Computed values

* HP3-silicon(IV) sulfide, biaxially strained by -1.6% in the (001) plane: PBE0-1/3 volume 21.8 Å³ per atom; vs experiment: unstrained SiS2 (I-42d): volume 21.34 Å³/atom (diffraction)
* hexagonal SrPt₃Si₂ (P6/mmm), keeping the SrPt₃Ga₂ lattice: DFT (r2SCAN) lowest optical phonon at the zone centre (negative if imaginary) -75.62 cm⁻¹
* tetragonal NiAu₂Zn (P4/mmm): WC formation energy -0.14 eV per atom
* MgCdTe2 (Pmn21): DFT (PBEsol) formation energy -0.60 eV per atom
* Ta2Pb (I4/mmm): DFT (PBEsol) density of states within about 0.2 eV of the Fermi level 0.427 states/eV per atom, mean Fermi velocity 5.260 10⁵ m/s, shear modulus (Hill average) 79.55 GPa, Young's modulus (Hill average) 204.4 GPa, elastic constant C11 245.8 GPa, elastic constant C12 140.6 GPa
* monoclinic Na₂PdO₃ (C2/m): DFT (r2SCAN) volume 11.0 Å³ per atom
* cubic Mg₃GeO (Pm-3m): rev-vdW-DF2 shear modulus (Hill average) 59.80 GPa, Young's modulus (Hill average) 143.6 GPa, elastic constant C11 160.7 GPa, elastic constant C12 39.60 GPa, elastic constant C44 59.31 GPa, Poisson's ratio (Hill average) 0.201
* tetragonal cobalt disilicide (CoSi₂) (I4/mcm): GFN1-xTB (tight binding) lowest optical phonon at the zone centre (negative if imaginary) 82.46 cm⁻¹
* cubic metallic silver (Ag) (Fm-3m), +1% axial strain in the [110] direction: TPSS density of states within about 0.2 eV of the Fermi level 0.268 states/eV per atom, mean Fermi velocity 14.11 10⁵ m/s, Drude plasma energy (mean over directions) 9.098 eV, resistivity times mean free path, ρλ (mean over directions) 8.534 10⁻¹⁶ Ω m²; vs experiment: unstrained Ag (Fm-3m): plasma energy 9 eV (approximate, Drude plasma energy)
* rhombohedral Mg₄Se₇O (R3): DFT (PBEsol) formation energy -0.93 eV per atom
* rhombohedral In₅NP₄ (R3m), -1.5% axial strain in the [0001] direction: DFT (r2SCAN) energy relative to the unstrained cell 2.072 meV/atom, uniaxial stress, positive in tension -1.860 GPa
* tetragonal VTa (P4/nmm), keeping the VW lattice: DFT (r2SCAN) mean distance to the nearest neighbour 2.612 Å, mean distance from the Ta site to its 14 nearest neighbours 2.871 Å
* cubic CuAlSn (F-43m): PET-OMat-S (machine-learned potential) volume 18.9 Å³ per atom
* cubic LiHfCu₄ (F-43m): BLYP (remark: without LO-TO splitting) highest zone-center phonon 382 cm⁻¹
* trigonal Hf₃STe₅ (P3m1): vdW-DF formation energy -1.01 eV per atom
* rhombohedral Na₂CdSnCl₆ (R3): r²SCAN+SOC formation energy -1.57 eV per atom
* trigonal Cs₂AgRhCl₆ (P-3m1), biaxially strained by -2% in the (10-10) plane: DFT (PBEsol) (remark: without LO-TO splitting) highest zone-center phonon 313 cm⁻¹
* monoclinic CaZn₂P (Cm): HISS (remark: without LO-TO splitting) highest zone-center phonon 305 cm⁻¹
* SrRhGa (P4/nmm): MACE-MPA-0 (machine-learned potential) shear modulus (Hill average) 21.62 GPa, Young's modulus (Hill average) 52.26 GPa, elastic constant C11 77.99 GPa, elastic constant C12 22.38 GPa, elastic constant C13 16.57 GPa, elastic constant C33 30.91 GPa
* tetragonal HfTiSb (P4/nmm): DFT (r2SCAN) resistivity from phonons at 300 K (in the basal plane) 19.15 μΩ cm, resistivity from phonons at 300 K (along c) 57.31 μΩ cm, electron-phonon coupling constant λ 0.323, electrons' mean free path at 300 K 7.371 nm
* orthorhombic SrZn₂O₃ (Cmmm): DFT (PBEsol) (remark: without LO-TO splitting) highest zone-center phonon 587 cm⁻¹
* hexagonal Cd₃Ag₃Al₂ (P-62m): PET-OMAD-S (machine-learned potential) lowest optical phonon at the zone centre (negative if imaginary) -43.51 cm⁻¹
* monoclinic Sn₂TiSe₄Te₂ (C2/m), at 4.5 GPa: optB86b-vdW density of states within about 0.2 eV of the Fermi level 0.418 states/eV per atom
* monoclinic PtAg₃ (C2/m): DFT (LDA) (remark: without LO-TO splitting) highest zone-center phonon 208 cm⁻¹
* tetragonal Zn₂Cd₃Te₅ (I-4m2): DFT (PBEsol) formation energy -0.38 eV per atom
* RbTl2NbSe4 (I-42m), at 3 GPa: hybrid DFT (HSE06) (remark: without LO-TO splitting) highest zone-center phonon 325 cm⁻¹
* trigonal GaGeP (P3m1), shear strain of +1.5% between the [0001] and [11-20] directions: Hartree-Fock+SOC lowest optical phonon at the zone centre (negative if imaginary) 82.03 cm⁻¹
* rhombohedral BaSrF₂ (R-3m): PET-MAD-S 1.6 (machine-learned potential) volume 28.4 Å³ per atom
* monoclinic AlSn₃C₃N (Pm): TASK electron effective mass 0.18 electron masses
* L12 VPt₃, -2% axial strain in the [111] direction: DFT (PBEsol) volume 14.4 Å³ per atom; vs experiment: unstrained VPt3 (Pm-3m): volume 14.59 Å³/atom (diffraction)
* orthorhombic AlPt₂In (Cmcm): SevenNet-0 (machine-learned potential) shear modulus (Hill average) 27.29 GPa, Young's modulus (Hill average) 76.41 GPa, Poisson's ratio (Hill average) 0.400, longitudinal speed of sound in a polycrystal 3.642 km/s, transverse speed of sound in a polycrystal 1.488 km/s, elastic Debye temperature 191.7 K
* orthorhombic Y₂InAl (Amm2): PET-OMAD-S (machine-learned potential) volume 25.8 Å³ per atom